[r2SCANh] Sn4As3 in #166: unit-cell edge length a = 4.092 angstrom, c = 37.050 angstrom; vs experimental value: a = 4.09, c = 36.06 Å (laitakarite type)
[MS2] cubic silicon hexaboride: unit-cell edge length a = 4.111 angstrom; vs experimental value: a = 4.13 Å (diffraction)
[PBEsol] OsO4 (osmium tetraoxide) in #15: unit-cell edge length a = 9.735 angstrom, length of lattice vector b = 4.737 angstrom, c = 8.850 angstrom, beta = 116.38 deg
[RPBE] Cr3C2 (trichromium dicarbide) in #62: unit-cell edge length a = 5.512 angstrom, length of lattice vector b = 2.803 angstrom, c = 11.530 angstrom; vs experimental value: a = 5.553 Å (on the paper's own axes)
[revPBE+D3] Ti5Si3 in P63/mcm: unit-cell edge length a = 7.319 angstrom, c = 4.991 angstrom; vs experimental value: a = 7.47, c = 5.16 Å (D8_8, Mn5Si3 type)
[r2SCAN+D4] body-centered cubic elemental tantalum: unit-cell edge length a = 3.301 angstrom; vs experimental value: a = 3.3 Å (bcc, bulk)
[revPBE] 3R-LaCuO2: unit-cell edge length a = 3.889 angstrom, c = 17.176 angstrom; vs experimental value: a = 3.833, c = 17.092 Å (delafossite)
[r2SCAN+D4] K2ZnSn2Se6 in #130: unit-cell edge length a = 8.199 angstrom, c = 19.623 angstrom; vs experimental value: a = 8.151, c = 19.57 Å (293 K, diffraction)
[MS2] MoSi2-type Hf2Cu: unit-cell edge length a = 3.137 angstrom, c = 10.990 angstrom; vs experimental value: a = 3.17, c = 11.133 Å (X-ray powder diffraction)
[BEEF-vdW] seligmannite PbCuAsS3: unit-cell edge length a = 7.764 angstrom, length of lattice vector b = 8.311 angstrom, c = 9.092 angstrom; vs experimental value: a = 7.634, b = 8.076, c = 8.737 Å (diffraction, on the paper's own axes)
[B3LYP] Re3B in #63: unit-cell edge length a = 2.908 angstrom, length of lattice vector b = 9.384 angstrom, c = 7.399 angstrom; vs experimental value: a = 2.89, b = 9.313, c = 7.258 Å (diffraction, on the paper's own axes)
[optB88-vdW] delta-AuSn: unit-cell edge length a = 4.401 angstrom, c = 5.704 angstrom; vs experimental value: a = 4.322, c = 5.523 Å (NiAs-type hexagonal, literature experimental structure)
[PBE] RbPSe6 in #29: unit-cell edge length a = 12.439 angstrom, length of lattice vector b = 7.068 angstrom, c = 11.728 angstrom; vs experimental value: a = 11.776, b = 6.858, c = 11.46 Å (293 K, diffraction, on the paper's own axes)
[optB86b-vdW] YbB6 (ytterbium hexaboride) in #221: unit-cell edge length a = 4.113 angstrom; vs experimental value: a = 4.14 Å (cubic)
[MS2] beta-HfB2O5: unit-cell edge length a = 4.372 angstrom, length of lattice vector b = 6.892 angstrom, c = 8.945 angstrom, beta = 90.74 deg; vs experimental value: a = 4.384, b = 6.905, c = 8.973 Å (X-ray diffraction, on the paper's own axes)
[SCAN] rutile GeO2 in P42/mnm: unit-cell edge length a = 4.416 angstrom, c = 2.875 angstrom; vs experimental value: a = 4.396, c = 2.863 Å (tetragonal)
[r2SCAN+rVV10] H4B2O4 (tetrahydroxydiborane) in #14: unit-cell edge length a = 7.065 angstrom, length of lattice vector b = 7.616 angstrom, c = 6.786 angstrom, beta = 113.33 deg
[HSEsol] sphalerite zinc telluride: unit-cell edge length a = 6.074 angstrom; vs experimental value: a = 6.102 Å (300 K)
[revTPSS] stannite Cu2ZnGeSe4 in I-42m: unit-cell edge length a = 5.584 angstrom, c = 11.182 angstrom; vs experimental value: a = 5.61, c = 11.047 Å (stannite, 300 K)
[r²SCAN] B11 ZrAg in #129: unit-cell edge length a = 3.480 angstrom, c = 6.607 angstrom; vs experimental value: a = 3.47 Å (TiCu type (B11))
[PBE] Cu2CoSnS4 (copper cobalt tin sulphide) in #121: unit-cell edge length a = 5.416 angstrom, c = 10.737 angstrom; vs experimental value: a = 5.396, c = 10.789 Å (X-ray powder diffraction)
[LDA] brownmillerite dicalcium ferrite: unit-cell edge length a = 5.155 angstrom, length of lattice vector b = 14.615 angstrom, c = 5.342 angstrom; vs experimental value: a = 5.429, b = 14.771, c = 5.559 Å (diffraction, on the paper's own axes)
[rVV10] LuAu2 in I4/mmm: unit-cell edge length a = 3.705 angstrom, c = 9.071 angstrom; vs experimental value: a = 3.623, c = 8.875 Å (MoSi2 type)
[vdW-DF2] face-centered cubic platinum: unit-cell edge length a = 4.113 angstrom; vs experimental value: a = 3.924 Å (fcc)